First-principles data

- Hf6C5 (C2/m): a learned potential, Reuss's bound at 300 K, on a structure that the potential relaxed and DFT didn't Reuss bulk modulus at 300 K by a learned potential 207.1 GPa
- CrB4 (Pnnm): a learned potential, Reuss's bound at 300 K, on a structure that the potential relaxed and DFT didn't Reuss bulk modulus at 300 K by a learned potential 255.6 GPa [experiment: bulk modulus = 232 GPa]